Formula; Symmetry; Case; Functional; Volume [Å3/atom]; experiment
MgWAg2 intermetallic; P4/nmm, tetragonal; -; r2SCAN; 17.3; -
magnesium zirconium tin oxide MgZrSnO4; Pc, monoclinic; -; r2SCAN+rVV10; 13.7; -
tantalum silicide Ta3Si; Pnma, orthorhombic; -; r2SCAN; 16.8; -
Sr2SbF; I-42d, tetragonal; -; r2SCAN; 29.0; -
BaSrIn2Se5; P21/c; -; r2SCAN; 31.0; -
copper nickel sulfide Cu2Ni3S4; R3m, rhombohedral; -; r2SCAN+rVV10; 14.3; -
Mn2SiO4 (manganese orthosilicate); Pnma, orthorhombic; -; r2SCAN; 11.5; volume = 11.62 Å³/atom (diffraction)
zinc iron sulfide Zn3Fe4S9; P1, triclinic; -; r2SCAN; 21.0; -
cobalt indium phosphide Co3In2P4; P2_1/m, monoclinic; -; r2SCAN+rVV10; 15.2; -
Cu3As; C2/m; no spin; r2SCAN+rVV10; 14.0; Cu3As (P-3c1): volume = 13.48 Å³/atom (diffraction)
Ti5CO5; C2/m, monoclinic; -; r2SCAN+rVV10; 10.1; -
WSe3 (tungsten triselenide); P2, monoclinic; -; r2SCAN+rVV10; 26.4; -
manganese gold oxide Mn2Au2O5; C2, monoclinic; -; r2SCAN+U; 12.4; -
Si6B7P7H36; C2; -; r2SCAN; 48.7; -
calcium iron oxide Ca2Fe6O11; R-3m, rhombohedral; -; r2SCAN; 14.6; -
HfIrSiTe6; Pmn2_1, orthorhombic; -; r2SCAN+rVV10; 28.7; -
IrBe3 intermetallic; Pmmn, orthorhombic; -; PBEsol; 9.4; -
Ca2Ge (dicalcium germanide); Fm-3m, cubic; -; r2SCAN; 30.7; Ca2Ge (P63mc): volume = 31.39 Å³/atom (diffraction)
SrLa2GeO6; Pna2_1, orthorhombic; spin-paired calculation; r2SCAN+U; 16.0; -
Zr2CO6; P-1; -; r2SCAN+rVV10; 12.4; -
paramontroseite vanadium dioxide; -; -; r2SCAN; 10.6; volume = 11.21 Å³/atom (diffraction)
La2MgSnTe6; C2/m; -; r2SCAN+rVV10; 31.6; -
ScRh3O6; Pc; no spin; r2SCAN; 10.4; -
Sr3SnOSe4; Cmc21; no spin; r2SCAN; 27.2; -
BiSnF5; C2; -; r2SCAN+rVV10; 15.0; -
LiCr2NbVO8; Cc, monoclinic; -; r2SCAN+U; 11.3; -
Mg5CBi2; C2/m, monoclinic; -; r2SCAN+rVV10; 20.9; -
Cd2VO3(PO4); P2_1, monoclinic; -; r2SCAN; 13.1; -
niobium germanide NbGe3; Cmcm, orthorhombic; -; r2SCAN; 17.3; -
PbAu2O5; Pmn21; -; r2SCAN+rVV10; 13.3; -
Y2ZrGeSe6; Cm; -; r2SCAN+rVV10; 26.6; -
Ba2Al2Te5; Aea2; -; r2SCAN; 38.1; -